Calculated properties

With DFT-PBEsol, we obtain for InNbO2Te2 (P21) (+2% uniaxial strain along [001]) a V/N of 20.8 A^3/atom.
With GFN1-xTB (tight binding), we obtain for Pb5STe4 (I4/mmm, no. 139) (at 2 GPa) a V/N of 28.1 A^3/atom.
Calculations on PtNi3 (Pmmm) (+1.6% uniaxial strain along [010]) with PET-OMat-S (machine-learned potential) yield a V/N of 12.2 A^3/atom.
With r²SCAN+D3(BJ), we obtain for AsCl3 (P212121) (-1% uniaxial strain along [001]) a V/N of 27.5 A^3/atom.
With PET-OMat-S (machine-learned potential), we obtain for Be3Cd3S5Se (Cm, no. 8) a V/N of 20.4 A^3/atom.
Calculations on ZrGeO4 (P-4m2, no. 115) with DFT-PBE yield a V/N of 11.0 A^3/atom. Experiment gives ZrGeO4 (I41/a) a volume of 10.41 Å³/atom (diffraction).
Calculations on PtRuBe2 (P4/mmm, no. 123) (at 2 GPa) with CHGNet 0.3.0 (machine-learned potential) yield a V/N of 11.0 A^3/atom.
Calculations on AuMn (Pm-3m, no. 221) with PET-OMat-S (machine-learned potential) (remark: not the ground state) yield a V/N of 16.6 A^3/atom.